Compound  Space group  Case  Theory  Remark  Volume [Å³ per atom]  lab value
TiSiO4  Cmmm  (001) biaxial strain, ε = -0.75%  rigid-ion Morse (force field)  -  9.3  -
Nb2SnO6  P-3m1  -  SevenNet-0 (machine-learned potential)  -  11.9  Nb2SnO6 (C2/c): volume 12.87 Å³/atom (diffraction)
Li2TiWO6  R3  under an applied pressure of 6 GPa  PET-OMat-S (machine-learned potential)  -  10.3  -
Cu2InAlO4  P-3m1  (0001) biaxial strain, ε = +0.8%  SevenNet-0+D3(BJ) (machine-learned potential)  -  12.0  -
BiSbO4  Cmmm  (001) biaxial strain, ε = +0.8%  LDA  -  14.4  unstrained BiSbO4 (C2/c): volume 12.86 Å³/atom (293 K, diffraction)
double perovskite Ca2FeMoO6  -  -  PET-MAD-S 1.6 (machine-learned potential)  -  10.8  volume 11.52 Å³/atom (diffraction)
BaMgFeH6  F-43m  -  PBE  -  10.9  -
beta-LiAl  Fd-3m  (111) biaxial strain, ε = -1%  r2SCAN  -  15.8  -
Cu  Fm-3m  -  r2SCAN  -  11.4  volume 11.58 Å³/atom (diffraction)
EuGa4  I4/mmm  -  PBE  -  20.8  volume 20.94 Å³/atom (diffraction)
MgC2  I4/mmm  -  rSCAN  -  12.2  -
AuAg  R-3m  -  WC  -  17.1  -
TaN  P63mc  -  optB88-vdW  -  13.1  TaN (P6/mmm): volume 11.31 Å³/atom (diffraction)
wurtzite BN  -  -  LDA  -  5.7  BN (F-43m): volume 5.91 Å³/atom (diffraction)
Ge3SiO8  P2/m  -  PBE  -  9.3  -
Nb3MoS5Se3  Cm  -  PBE+D3(BJ)  -  19.3  -
Sn2STe  Cm  under uniaxial strain of -3% in the [100] direction  PET-MAD-S 1.6 (machine-learned potential)  -  28.8  -
FeAl  Pm-3m  -  LDA  -  11.2  volume 12.32 Å³/atom (diffraction)
Mo2S3Se  P3m1  -  GFN1-xTB (tight binding)  doubtful: it relaxed to a cell whose proportions differ from the given one's by over 8%  18.5  -
MnFe7B4  Cmm2  +2.4% biaxial strain in the (001) plane  revTPSS  -  9.1  -
rock salt CdTe  Fm-3m  -  MACE-MPA-0 (machine-learned potential)  -  29.0  CdTe (F-43m): volume 34.01 Å³/atom (diffraction)
Hf2Ti2VN5  C2/m  (001) biaxial strain, ε = -1%  PBEsol  -  9.9  -
B1 SrO  -  -  PBE  -  17.6  volume 17.01 Å³/atom (diffraction)
Zr2CSn MAX phase  P63/mmc  +1.5% biaxial strain in the (0001) plane  PBEsol  -  17.9  -